Simulation summary

| formula | space group | system | method | remark | result | experiment |
|---|---|---|---|---|---|---|
| Ga2AlP3 | P3m1 | +2.4% biaxial strain in the (0001) plane | PBEsol | - | a 3.947 Å; cell length c 18.66 Å; ρ 3.421 g/cm³; mean distance to the closest neighbouring atom 2.364 Å; shortest Ga–neighbor distance in the first coordination shell 2.358 Å; d_max from Ga to its first coordination shell 2.400 Å | - |
| CoFe | P3m1 | - | r2SCAN+rVV10 | - | calculated VBM–CBM gap 0.00 eV | CoFe (phase not stated): band gap 0 eV (metallic, no gap) |
| orthorhombic VO2 | Imma | spins ferromagnetic | PBEsol | - | a 3.797 Å; unit-cell parameter b 5.870 Å; cell length c 8.389 Å; ρ 2.946 g/cm³; mean distance to the closest neighbouring atom 1.791 Å | VO2 (P21/c): density 4.65 g/cm³ (specific gravity) |
| ferroelectric orthorhombic HfO2 | - | - | GW (G₀W₀@PBE) | - | calculated lowest direct bandgap 6.320 eV | HfO2 (phase not stated): smallest direct gap 5.9 eV |
| hexagonal ordered AlSe0.5S0.5 | P-6m2 | P-6m2 order with 0% unlike pairs | PBE+D3(BJ) | - | total energy minus that of the P-6m2 configuration in which 33% of pairs are unlike -0.225 meV per atom | - |
| orthorhombic ordered HgTe0.5S0.5 | Fmmm | at 4 GPa | PBEsol | - | a 7.279 Å; unit-cell parameter b 8.822 Å; cell length c 11.45 Å; ρ 10.13 g/cm³; mean distance to the closest neighbouring atom 2.713 Å; average distance from the Hg site to its first coordination shell 3.221 Å | - |
| trigonal ZrSSe | P-3m1 | - | GFN1-xTB (tight binding) | doubtful: it relaxed to a cell whose proportions differ from the given one's by over 8% | elastic stiffness constant C33 55.79 GPa; elastic stiffness constant C44 8.13 GPa; polycrystalline Poisson's ratio ν (Hill average) 0.327 | - |
| trigonal PbSiGe2 | P3m1 | - | PW91 | - | density of states within about 0.4 eV of the Fermi energy 0.154 states/eV per atom | - |
| CuPt-ordered In2PAs | R3m | - | PBE+D3(BJ) | - | relative total energy (P3m1 phase taken as zero) -1.53 meV per atom | - |
| orthorhombic In4Te2SeS | Fmm2 | at 4 GPa | PBEsol | - | d_max from In to its first coordination shell 3.425 Å; change in cell volume -11.78 % | - |
| orthorhombic Sn2SbS2I3 | Cmcm | +2% biaxial strain in the (010) plane | rev-vdW-DF2 | - | volume per atom 30.9 Å³/atom | - |
| tetragonal Ba4Zr3SnO12 | P4/mmm | -1% biaxial strain in the (001) plane | PBE0@PBE | - | calculated VBM–CBM gap 5.29 eV | - |
| monoclinic ScInAl2O6 | Cm | - | HSE06 | - | calculated lowest direct bandgap 5.323 eV | - |
| W2SSe3 | Pmn21 | - | LDA | - | mh* (harmonic average over directions) 0.787 m₀ | - |
| Pd2CoNi | Fm-3m | at 6 GPa | PBEsol | - | a 5.844 Å; ρ 11.00 g/cm³; mean distance to the closest neighbouring atom 2.531 Å; average of the 8 shortest interatomic distances from the Pd site 2.531 Å | - |
| tetragonal ordered Cd0.5Zn0.5S | P-4m2 | - | PBE | without LO-TO splitting | ω_max(Γ) 292 cm^-1 | - |
| monoclinic ordered CdSe0.25Te0.75 | Cm | +2.4% biaxial strain in the (100) plane, other dimensions held | r2SCAN | - | mean distance to the closest neighbouring atom 2.794 Å; shortest Te–neighbor distance in the first coordination shell 2.846 Å; d_max from Te to its first coordination shell 2.907 Å | - |
| cubic BaZrO3 | - | -2% uniaxial strain along [111] | PBEsol | - | volume per atom 14.5 Å³/atom | unstrained BaZrO3 (Pm-3m): volume 14.73 Å³/atom (diffraction) |
| orthorhombic Nb4CN3 | Cmmm | +2.25% shear strain between [001] and [010] | AM05 | - | density of states within about 0.2 eV of the Fermi energy 0.401 states/eV per atom | - |
| InN | - | - | r2SCAN | - | minimum optical phonon frequency ω_min at the Γ point (imaginary modes negative) 87.17 cm^-1 | - |
| GaBPSb | R3m | - | PBEsol+D3(BJ) | - | volume per atom 18.8 Å³/atom | - |
| monoclinic InAl2N3 | Cm | - | PBEsol | - | calculated VBM–CBM gap 1.60 eV | - |
| YScInN3 | C2/m | - | HSE06 | - | calculated VBM–CBM gap 2.20 eV | - |
| rock-salt SrTe | Fm-3m | +2.4% uniaxial strain along [001], other dimensions held | PBE | - | minimum optical phonon frequency ω_min at the Γ point (imaginary modes negative) 90.59 cm^-1; average electronic part of the relative permittivity 5.873; n∞ (orientational average) 2.424; refractive index difference ne − no -0.013 | unstrained SrTe (Fm-3m): refractive index 2.408 (at 589 nm) |
| tetragonal LaNi2Si2 | I4/mmm | - | PET-MAD-S 1.6 (machine-learned potential) | without LO-TO splitting | ω_max(Γ) 332 cm^-1 | - |
| MnVO3 | R-3 | - | r2SCAN | - | largest local spin magnetic moment μ_spin 4.321 μ_B | - |
| cubic AuCuIn | F-43m | - | PET-OMAD-S (machine-learned potential) | - | volume per atom 19.6 Å³/atom | - |
| trigonal MnWSb2 | P-3m1 | at 1.5 GPa | PBE | - | calculated VBM–CBM gap 0.00 eV | - |
| LaAu | Cmcm | -1% biaxial strain in the (001) plane | r2SCAN | - | d_max from La to its first coordination shell 3.217 Å; strain along the (001) plane normal 1.206 % | - |
| triclinic ordered Sn0.625Si0.375 | P1 | -2.4% biaxial strain in the (001) plane | revTPSS | - | calculated VBM–CBM gap 0.00 eV | - |
| Cu | - | - | optB86b-vdW | - | bulk modulus K 150 GPa | bulk modulus 137 GPa (300 K) |
| tetragonal ZrO2 | P4_2/nmc | -1.5% biaxial strain in the (100) plane | PBE | - | volume per atom 11.3 Å³/atom | unstrained ZrO2 (P42/nmc): volume 11.13 Å³/atom (diffraction) |